Crystal, Space group, Case, lab value, Theory, Remark, Result
hawleyite (CdS), -, "uniaxial ε_[001] = +3%, ε⊥ = 0", -, PBEsol+D3(BJ), -, "energy relative to the unstrained cell 5.405 meV/atom; uniaxial stress, positive in tension 2.322 GPa"
CsCl-type ZnAu, -, -, "bulk modulus = 138.4 GPa (single crystal, from measured elastic constants)", r²SCAN, -, bulk modulus 136 GPa
AgLi2F3, Immm, at 4.5 GPa, -, PBE+D3(BJ), -, electron effective mass 0.70 m_e
Hf₄SSe₅Te₂, Pm, lattice fixed to that of Mo₄SSe₅Te₂, -, r2SCAN+rVV10, -, calculated band gap 0.00 eV
Cd₄MgO₅, Cm, +2% [010] uniaxial strain, -, HSE03, doubtful: it includes the strain energy of another functional's geometry, energy relative to the unstrained cell 0.742 meV/atom
NaAuTe, Cmcm, on the lattice of CuAuTe, -, PBE, -, density of states within about 0.2 eV of the Fermi level 0.064 states/eV per atom
MoIn₂O₆, P4₂/mnm, -, -, r²SCAN, -, volume 12.3 Å³/atom
InBNAs, P-6m2, -, -, PBE+D3(BJ), -, lowest optical phonon at the zone centre (negative if imaginary) -112.0 cm⁻¹
NiCo₂RuSi₈, Pmmm, (001)-plane biaxial strain: +1.5%, -, r²SCAN, -, "density of states within about 0.4 eV of the Fermi level 0.324 states/eV per atom; mean in-plane stress, positive in tension 3.498 GPa"
Sn₄Ag₃Au, C2/m, -, -, revTPSS, -, density of states within about 0.2 eV of the Fermi level 0.358 states/eV per atom
Ti3C2Ge, P63/mmc, -1% uniaxial strain along [1-100], -, PBE, -, density of states within about 0.4 eV of the Fermi level 0.307 states/eV per atom
TiO₂, P4₂/nmc, lattice fixed to that of HfO₂, unstrained TiO2 (phase not stated): band gap = 3.0 eV (bulk), SCAN, -, calculated band gap 2.22 eV
Sc₆GaC₂Bi, P4/mmm, -, -, TPSS, -, density of states within about 0.2 eV of the Fermi level 0.498 states/eV per atom
MoNaO₂, R3̄m, -, -, PBEsol, -, density of states within about 0.2 eV of the Fermi level 0.270 states/eV per atom; mean Fermi velocity 6.460 10⁵ m/s
SiGe, R3m, -, -, PBEsol, -, density 3.941 g/cm³; mean distance to the nearest neighbour 2.395 Å; lattice constant a 3.912 Å; lattice constant c 86.48 Å; mean distance from the Ge site to its 4 nearest neighbours 2.398 Å
MgZnSSe, P3m1, -, -, PBE, -, lattice constant a 4.054 Å; lattice constant c 6.580 Å; density 3.559 g/cm³; mean distance to the nearest neighbour 2.419 Å
T-La2CuO4, I4/mmm, +1% uniaxial strain along [001], -, PET-MAD-S 1.6 (machine-learned potential), -, "energy relative to the unstrained cell 0.865 meV/atom; uniaxial stress, positive in tension 2.093 GPa"
Co₂RhNi, R3̄m, -, -, MACE-MPA-0 (machine-learned potential), -, volume 12.1 Å³/atom
ReMoSe₄, -, free-standing 2D crystal, -, PBEsol, -, density of states within about 0.2 eV of the Fermi level 0.416 states/eV per atom
BaPbSn2O6, P4/mmm, -0.5% uniaxial strain along [001], -, PBE, -, volume 14.2 Å³/atom
cubic double perovskite InCs₂SbBr₆, -, (111)-plane biaxial strain: -3%, -, PBE, -, volume 41.1 Å³/atom
1T-TaSe₂, -, (0001)-plane biaxial strain: -0.75%, -, rev-vdW-DF2, -, "density of states within about 0.2 eV of the Fermi level 0.508 states/eV per atom; mean Fermi velocity 5.334 10⁵ m/s; energy relative to the unstrained cell 1.057 meV/atom; mean in-plane stress, positive in tension -1.128 GPa"
rock salt SrSe, Fm3̄m, -, zone-centre TO phonon = 141 cm⁻¹, PBEsol, without LO-TO splitting, highest zone-center phonon 137 cm-1
V₂NbTiN₄, P3m1, (0001)-plane biaxial strain: -1.5%, -, PBE, -, "density of states within about 0.2 eV of the Fermi level 0.484 states/eV per atom; energy relative to the unstrained cell 8.751 meV/atom; mean in-plane stress, positive in tension -8.780 GPa"
Pb₃C₂Ge, I4̄m2, -, -, revPBE, -, volume 22.9 Å³/atom
AlB₃P₄, Amm2, -, -, HSE06, -, calculated smallest direct gap 1.220 eV
Bi5SbSeTe8, -, "sheet, +2% biaxial strain in its plane", -, MS2, -, "hole mass (harmonic mean over directions) 0.625 m_e; energy relative to the unstrained cell 5.657 meV/atom; mean in-plane stress, positive in tension 1.382 N/m"
wurtzite GaAs, P63mc, -2.4% biaxial strain in the (0001) plane, "GaAs (P63mc): highest zone-centre phonon = 267 cm⁻¹ (nanostructure, Raman scattering at room temperature)", Tersoff (force field), without LO-TO splitting, highest zone-center phonon 363 cm-1
BiLiCs₂Cl₆, Fm3̄m, -, -, r²SCAN, -, volume 29.7 Å³/atom
Al₂GaInP₄, Amm2, -, -, PBEsol, -, formation energy -0.42 eV/atom
zinc blende SiC, -, (001)-plane biaxial strain: +3%, "unstrained SiC (β (cubic, diamond-type), F-43m): band gap = 2.2 eV", PBEsol, -, calculated band gap 0.77 eV
LiNbO3, P4mm, -, "LiNbO3 (R3c): smallest direct gap = 3.8 eV (single crystal, optical absorption)", GW (G₀W₀@PBE), -, calculated smallest direct gap 4.209 eV